Within PET-OMat-S (machine-learned potential), WMoGe2Si2 (space group Amm2) is found to have a G_VRH of 137.5 GPa and an E_VRH of 329.0 GPa.

Within SevenNet-l3i5 (machine-learned potential), Al5Ga7C3 (space group P1, No. 1) is found to have a G_VRH of 15.02 GPa, an E_VRH of 41.26 GPa, a highest phonon frequency at q = 0 for the cell used in the calculation of 1676 cm⁻¹ and a Ga4C–Al4C mixing energy (R-3m endmembers as reference) of -34.28 meV atom⁻¹.

InGa2P2As (space group P3m1, No. 156) was studied in GFN1-xTB (tight binding), where its G_VRH equals 32.66 GPa, its E_VRH equals 84.54 GPa, its elastic constant C11 equals 114.7 GPa, its elastic constant C12 equals 46.01 GPa, its elastic constant C13 equals 41.20 GPa and its elastic constant C33 equals 131.0 GPa.

Within DFT-PBE, SnSi7 (space group P-43m) is found to have a G_VRH of 53.67 GPa, an E_VRH of 131.2 GPa, an enthalpy of mixing ΔH_mix with respect to pure Fd-3m silicon and Fd-3m tin of 80.81 meV atom⁻¹, a Poisson's ratio from the Hill-averaged bulk and shear moduli of 0.222, a theoretical Vickers hardness (H_v, empirical model) of 8.105 GPa and an aggregate compressional wave velocity V_P of 7.118 km s⁻¹.

Within PET-OMat-S+D3(BJ) (machine-learned potential), Hf2Sn2S3Se5 (space group Cm) is found to have a G_VRH of 21.20 GPa, an E_VRH of 53.20 GPa and a Poisson's ratio from the Hill-averaged bulk and shear moduli of 0.255.

Within PET-MAD-S 1.6 (machine-learned potential), W6MoN7 (space group P-6m2) is found to have a G_VRH of 128.3 GPa, an E_VRH of 341.6 GPa, an elastic constant C11 of 535.9 GPa, an elastic constant C12 of 204.6 GPa, an elastic constant C13 of 239.5 GPa and an elastic constant C33 of 614.8 GPa.

Ga4As3P (space group P-43m, No. 215) was studied in PET-OMAD-S (machine-learned potential), where its G_VRH equals 38.76 GPa, its E_VRH equals 97.45 GPa, its GaP–GaAs mixing energy (F-43m endmembers as reference) equals 4.363 meV atom⁻¹, its Poisson's ratio from the Hill-averaged bulk and shear moduli equals 0.257, its theoretical Vickers hardness (H_v, empirical model) equals 5.853 GPa and its aggregate compressional wave velocity V_P equals 4.850 km s⁻¹.

Within DFT-PBE, SrCaSn2O6 (space group Fm-3m) is found to have a G_VRH of 86.15 GPa, an E_VRH of 215.7 GPa, a highest phonon frequency at q = 0 for the cell used in the calculation of 798.4 cm⁻¹, a Poisson's ratio from the Hill-averaged bulk and shear moduli of 0.252, an aggregate compressional wave velocity V_P of 6.810 km s⁻¹ and a S-wave velocity of the polycrystalline material of 3.923 km s⁻¹.

Within MACE-MPA-0 (machine-learned potential), ZrTaVSi6 (space group P2, No. 3) is found to have a G_VRH of 122.6 GPa, an E_VRH of 302.1 GPa, a highest phonon frequency at q = 0 for the cell used in the calculation of 390.9 cm⁻¹, a ZrTa2Si6–ZrV2Si6 mixing energy (C222 endmembers as reference) of 6.279 meV atom⁻¹, a Poisson's ratio from the Hill-averaged bulk and shear moduli of 0.232 and an aggregate compressional wave velocity V_P of 7.499 km s⁻¹.

RuCoNiAl (space group F-43m, No. 216) was studied in PET-OMat-S (machine-learned potential), where its G_VRH equals 64.73 GPa, its E_VRH equals 174.2 GPa, its elastic constant C11 equals 215.9 GPa, its elastic constant C12 equals 174.3 GPa, its elastic constant C44 equals 131.8 GPa and its Poisson's ratio from the Hill-averaged bulk and shear moduli equals 0.346.

Within PET-OMAD-S (machine-learned potential), Na2HgSI (space group P4/mmm) is found to have a G_VRH of 10.37 GPa, an E_VRH of 26.97 GPa and a highest phonon frequency at q = 0 for the cell used in the calculation of 292.2 cm⁻¹.

Within GFN1-xTB (tight binding), zinc-blende SiGe (space group F-43m) is found to have a G_VRH of 38.95 GPa, an E_VRH of 99.86 GPa, an elastic constant C11 of 114.2 GPa, an elastic constant C12 of 57.37 GPa, an elastic constant C44 of 48.11 GPa and a Poisson's ratio from the Hill-averaged bulk and shear moduli of 0.282.

Within PET-MAD-S 1.6+D3(BJ) (machine-learned potential), Ag4Mg2Ge2Te5S3 (space group P1) is found to have a G_VRH of 12.34 GPa, an E_VRH of 33.31 GPa, a highest phonon frequency at q = 0 for the cell used in the calculation of 355.0 cm⁻¹ and an Ag2MgGeS4–Ag2MgGeTe4 mixing energy (Ama2 endmembers as reference) of 25.11 meV atom⁻¹.

RuNiAl3 (space group I4mm) was studied in PET-OMat-S (machine-learned potential), where its G_VRH equals 89.66 GPa, its E_VRH equals 226.2 GPa, its elastic constant C11 equals 248.9 GPa, its elastic constant C12 equals 127.8 GPa, its elastic constant C13 equals 102.5 GPa and its elastic constant C33 equals 258.5 GPa.

ScInAl4N6 (space group Cm, No. 8) was studied in PET-OMat-S+D3(BJ) (machine-learned potential), where its G_VRH equals 91.72 GPa and its E_VRH equals 234.5 GPa.

Zr2TaTiSi8 (space group C222, No. 21) was studied in PET-OMat-S (machine-learned potential), where its G_VRH equals 100.8 GPa, its E_VRH equals 242.4 GPa, its highest phonon frequency at q = 0 for the cell used in the calculation equals 396.1 cm⁻¹, its ZrTiSi4–ZrTaSi4 mixing energy (F222 endmembers as reference) equals -2.345 meV atom⁻¹, its Poisson's ratio from the Hill-averaged bulk and shear moduli equals 0.202 and its aggregate compressional wave velocity V_P equals 6.910 km s⁻¹.

NbW6 (space group C2/m, No. 12) was studied in PET-OMat-S (machine-learned potential), where its G_VRH equals 122.1 GPa, its E_VRH equals 319.3 GPa, its Poisson's ratio from the Hill-averaged bulk and shear moduli equals 0.307, its aggregate compressional wave velocity V_P equals 5.040 km s⁻¹, its S-wave velocity of the polycrystalline material equals 2.659 km s⁻¹ and its elastic Debye temperature θ_D equals 348.2 K.

Tl2AlInSe4 (space group I-42m) was studied in PET-OMAD-S (machine-learned potential), where its G_VRH equals 13.97 GPa, its E_VRH equals 36.22 GPa, its highest phonon frequency at q = 0 for the cell used in the calculation equals 341.5 cm⁻¹, its Poisson's ratio from the Hill-averaged bulk and shear moduli equals 0.296, its aggregate compressional wave velocity V_P equals 2.655 km s⁻¹ and its S-wave velocity of the polycrystalline material equals 1.428 km s⁻¹.

As measured, MgSiO3 (R-3) has a shear modulus of 132 GPa (ilmenite, 298 K, Voigt-Reuss-Hill average), a C11 of 472 GPa (ilmenite structure, 298 K), a C12 of 168 GPa (ilmenite, single crystal), a C13 of 78 GPa (single crystal, Brillouin spectroscopy at room conditions) and a C33 of 382 GPa (ilmenite structure, 298 K). As measured, MgSiO3 (phase not stated) has a Young's modulus of 90 GPa (ceramic). magnesium metasilicate ilmenite was studied in rigid-ion Morse (force field), where its G_VRH equals 76.74 GPa, its E_VRH equals 202.8 GPa, its elastic constant C11 equals 361.6 GPa, its elastic constant C12 equals 154.0 GPa, its elastic constant C13 equals 81.83 GPa and its elastic constant C33 equals 353.8 GPa.

InGaAlAs3 (space group P3m1, No. 156) was studied in MACE-MPA-0 (machine-learned potential), where its G_VRH equals 27.18 GPa, its E_VRH equals 70.97 GPa, its elastic constant C11 equals 98.79 GPa, its elastic constant C12 equals 48.62 GPa, its elastic constant C13 equals 31.78 GPa and its elastic constant C33 equals 126.0 GPa.

Within PET-MAD-S 1.6 (machine-learned potential), RbK3Bi8 (space group P-4m2) is found to have a G_VRH of 10.30 GPa, an E_VRH of 27.82 GPa, a highest phonon frequency at q = 0 for the cell used in the calculation of 110.6 cm⁻¹, a Poisson's ratio from the Hill-averaged bulk and shear moduli of 0.351, an aggregate compressional wave velocity V_P of 2.502 km s⁻¹ and a S-wave velocity of the polycrystalline material of 1.200 km s⁻¹.

Within PET-OMAD-S (machine-learned potential), Al7InP4As2Sb2 (space group Cm, No. 8) is found to have a G_VRH of 33.12 GPa, an E_VRH of 85.13 GPa, a highest phonon frequency at q = 0 for the cell used in the calculation of 411.6 cm⁻¹, an In4P2AsSb–Al4P2AsSb mixing energy (Pm endmembers as reference) of 5.629 meV atom⁻¹, a Poisson's ratio from the Hill-averaged bulk and shear moduli of 0.285 and a theoretical Vickers hardness (H_v, empirical model) of 5.002 GPa.

Within PET-MAD-S 1.6 (machine-learned potential), PtPdGe2 (space group Pmn2_1, No. 31) is found to have a G_VRH of 53.68 GPa and an E_VRH of 141.6 GPa.

Sc2B2S5O (space group C2, No. 5) was studied in MACE-MPA-0 (machine-learned potential), where its G_VRH equals 27.65 GPa, its E_VRH equals 73.08 GPa, its highest phonon frequency at q = 0 for the cell used in the calculation equals 1076 cm⁻¹, its ScBO3–ScBS3 mixing energy (R-3c endmembers as reference) equals 53.73 meV atom⁻¹, its Poisson's ratio from the Hill-averaged bulk and shear moduli equals 0.322 and its aggregate compressional wave velocity V_P equals 6.151 km s⁻¹.

CaZrBi2 (space group R-3m, No. 166) was studied in PET-OMAD-S (machine-learned potential), where its G_VRH equals 25.37 GPa, its E_VRH equals 65.86 GPa, its elastic constant C11 equals 85.55 GPa, its elastic constant C12 equals 31.86 GPa, its elastic constant C13 equals 44.88 GPa and its elastic constant C33 equals 74.69 GPa.

Within PET-OMat-S+D3(BJ) (machine-learned potential), In6Ga6S6TeSe5 (space group P31m, No. 157) is found to have a G_VRH of 15.25 GPa, an E_VRH of 38.85 GPa, a highest phonon frequency at q = 0 for the cell used in the calculation of 312.1 cm⁻¹ and an InGaSSe–InGaSTe mixing energy (P-6m2 endmembers as reference) of 0.133 meV atom⁻¹.

Within SevenNet-l3i5 (machine-learned potential), Be2Si2As3P (space group Pm, No. 6) is found to have a G_VRH of 37.74 GPa, an E_VRH of 97.62 GPa, a highest phonon frequency at q = 0 for the cell used in the calculation of 556.5 cm⁻¹ and a BeSiP2–BeSiAs2 mixing energy (R3m endmembers as reference) of 10.56 meV atom⁻¹.

Measurements on ZnS (F-43m) find a shear modulus of 32.3 GPa (sphalerite, isotropic polycrystal average), a Young's modulus of 74.5 GPa (Cleartran), a C11 of 107.9 GPa (cubic, single crystal, 298 K), a C12 of 65.34 GPa (cubic, single crystal, 298 K), a C44 of 46.2 GPa (cubic ZnS structure) and a Poisson's ratio of 0.29 (sphalerite, CVD material). zinc-blende ZnS (space group F-43m) was studied in PET-OMAD-S+D3(BJ) (machine-learned potential), where its G_VRH equals 33.20 GPa, its E_VRH equals 87.68 GPa, its elastic constant C11 equals 107.3 GPa, its elastic constant C12 equals 68.35 GPa, its elastic constant C44 equals 47.43 GPa and its Poisson's ratio from the Hill-averaged bulk and shear moduli equals 0.320.

NaLi7F8 (space group Fm-3m, No. 225) was studied in SevenNet-0+D3(BJ) (machine-learned potential), where its G_VRH equals 39.71 GPa, its E_VRH equals 97.78 GPa, its elastic constant C11 equals 107.3 GPa, its elastic constant C12 equals 37.35 GPa, its elastic constant C44 equals 43.22 GPa and its highest phonon frequency at q = 0 for the cell used in the calculation equals 522.5 cm⁻¹.

GaInO3 (space group R-3, No. 148) was studied in MACE-MPA-0+D3(BJ) (machine-learned potential), where its G_VRH equals 74.59 GPa, its E_VRH equals 196.7 GPa, its elastic constant C11 equals 302.2 GPa, its elastic constant C12 equals 146.8 GPa, its elastic constant C13 equals 113.5 GPa and its elastic constant C33 equals 277.2 GPa.

Within DFT-PBE, Zn2CdHgSe4 (space group P-42m) is found to have a G_VRH of 19.71 GPa, an E_VRH of 52.26 GPa, a highest phonon frequency at q = 0 for the cell used in the calculation of 188.6 cm⁻¹, a Zn3CdSe4–CdHg3Se4 mixing energy (P-43m endmembers as reference) of 7.080 meV atom⁻¹, a Poisson's ratio from the Hill-averaged bulk and shear moduli of 0.326 and an aggregate compressional wave velocity V_P of 3.597 km s⁻¹.

Within PET-MAD-S 1.6 (machine-learned potential), Hf2TiC3 (space group P-3m1, No. 164) is found to have a G_VRH of 177.5 GPa, an E_VRH of 420.3 GPa, an elastic constant C11 of 458.6 GPa, an elastic constant C12 of 107.5 GPa, an elastic constant C13 of 107.5 GPa and an elastic constant C33 of 433.5 GPa.